First-principles data

crystal; symmetry; case; functional; remark; result; experimental value
ordered AlP₀.₅Sb₀.₅; R3m, No. 160; -; PBE; -; "mass per unit volume 3.395 g/cc; avg. NN distance r_NN 2.468 Å; a-axis lattice constant 4.142 Å; c-axis length 20.41 Å; mean P-site bond distance (CN = 4) 2.463 Å"; -
La₂TiFeO₆; P4/mmm, No. 123; -; PBE; -; "a-axis lattice constant 3.905 Å; c-axis length 7.950 Å; mass per unit volume 6.541 g/cc; avg. NN distance r_NN 2.096 Å"; -
Na₂FeCoAs₂; P4̄m2, No. 115; -; PBE; -; "mass per unit volume 4.874 g/cc; avg. NN distance r_NN 2.555 Å; a-axis lattice constant 3.908 Å; c-axis length 6.927 Å; mean Fe-site bond distance (CN = 4) 2.345 Å"; -
Au₄NCl; I4̄m2, No. 119; -; PET-OMAD-S (machine-learned potential); -; softest optical mode frequency at q = 0 (negative if unstable) 36.52 1/cm; -
3R-ScCuO₂; -; -; GW (G0W0 from PBE); -; calculated band gap E_g 3.56 eV; optical gap 3.88 eV (3-layer polytype, powder, UV-vis absorption spectra)
silicon; Ia3̄, No. 206; -; PBE0; -; calculated band gap E_g 0.00 eV; band gap 0.03 eV (BC8, direct)
WV₂S₆; -; sheet; revPBE; -; calculated band gap E_g 0.00 eV; -
ordered Cd₀.₂₅Zn₀.₇₅; Pmm2, No. 25; uniaxial [010] strain of -1.6%; MACE-MPA-0 (machine-learned potential); -; "energy relative to the unstrained structure 0.484 meV atom⁻¹; uniaxial stress (+ tensile, − compressive) -0.593 GPa"; -
Hf₂SnTiS₈; -; sheet; PBEsol; -; "avg. NN distance r_NN 2.473 Å; thickness between the outermost atoms 3.274 Å; a-axis lattice constant 3.556 Å; b-axis lattice constant 12.36 Å; mean Sn-site bond distance (CN = 6) 2.569 Å"; -
cubic barium chloride; -; uniaxial [001] strain of +0.75%; r2SCAN; -; conduction-band effective mass 0.41 m₀; -
CdZn₂S₃; P3m1, No. 156; biaxially strained by +0.8% in the (0001) plane; PBEsol; -; average volume per atom 21.2 Å^3/atom; -
ε-dititanium nitride; -; -; SCAN; -; calculated band gap E_g 0.00 eV; -
hexagonal close-packed zinc; -; -; PBEsol; -; "density of states N(E) averaged over approximately E_F ± 0.2 eV 0.187 states/eV per atom; mean Fermi velocity ⟨v_F⟩ 14.91 10⁵ m/s"; -
YTaO4; P-4m2; -; RPBE; -; calculated band gap E_g 2.43 eV; YTaO4 (P2/c): band gap 5.1 eV (powder, absorption edge and luminescence excitation)
BiVSe₄; P2₁/m, No. 11; starting from the P21 structure; PBEsol; doubtful; b-axis lattice constant 9.899 Å; -
Ga2AlP3; P3m1; -; r2SCAN; -; average volume per atom 20.6 Å^3/atom; -
InGaAl₂P₄; R3m, No. 160; biaxially strained by -1% in the (0001) plane; PBEsol; -; strain along the (0001) plane normal 0.562 %; -
ordered LiCl₀.₇₅Br₀.₂₅; R3̄m, No. 166; -; PBE; -; average volume per atom 18.1 Å^3/atom; -
Si₇C₉; Pmm2, No. 25; 2 GPa; r2SCAN+rVV10; -; average volume per atom 12.7 Å^3/atom; -
In4NPAs2; R3m; -; r2SCAN; -; average volume per atom 24.4 Å^3/atom; -
SiCO4; P21; -; PBE; -; calculated band gap E_g 6.40 eV; -
VNbO₄; Pc, No. 7; -; PBEsol; -; magnetic moment per atom 0.33 μB/atom; -
PbSnO₂; -; sheet, +1.5% uniaxial strain along the shortest lattice vector; revPBE; -; "energy relative to the unstrained structure -0.002 meV atom⁻¹; σ_2D (uniaxial, tensile positive) -0.004 N/m"; -
CsLiZnF₄; P4/mmm, No. 123; 8 GPa; PBE; -; harmonic average of the effective mass of holes over crystal directions 1.429 m₀; -